Computed values

DFT-PBE run on VW2N3(0 1 0) slab (Amm2), 7.1 Å thick film finished: work function Φ = 4.46 eV
DFT-PBEsol run on AlB2, film, in (11-20) orientation,, about 8 Å thick, with manganese in place of the outermost aluminum finished: work function Φ = 5.58 eV
DFT (LDA) run on B2CTe (P3m1), sheet, 1 layer (remark: doubtful) finished: work function Φ = 3.31 eV
DFT-PBEsol run on TiWRu2 (P4/mmm), (110) surface, 8.4 Å film finished: work function Φ = 4.71 eV
revPBE+D3(BJ) run on Bi2InSbS2Te4, neutral Bi-on-Te antisite (site 4 of 4) in a sheet, 20-atom cell (remark: doubtful) finished: work function Φ = 4.83 eV
DFT-PBEsol run on PbSn (Pmma), (100) surface, 9.5 Å film finished: work function Φ = 4.08 eV
DFT-PBE run on TaWN2(1 0 0) slab (Imm2), 7.3 Å thick film finished: work function Φ = 4.52 eV
DFT-PBEsol run on tetragonal BaFe2As2 (I4/mmm), (100) surface, 7.8 Å film (remark: doubtful) finished: work function Φ = 3.10 eV; vs expt.: BaFe2As2 (122-type iron arsenide, I4/mmm): work function 1.8 eV ((001) face, photoemission spectroscopy)
DFT-PBEsol run on Ta2TiC3(0 0 1) slab (Immm), 14.1 Å thick film finished: work function Φ = 3.84 eV
PBE+D3(BJ) run on NbSSe (P-3m1), freestanding sheet, layer count 2 finished: work function Φ = 5.60 eV
optB88-vdW run on TaAs2(0 0 1) slab (C2/m), 6.7 Å thick film finished: work function Φ = 5.17 eV
DFT-PBEsol run on hcp Ni(10-10) slab (P6_3/mmc), 16.9 Å thick film finished: work function Φ = 5.08 eV; vs expt.: Ni (Fm-3m): work function 5.35 eV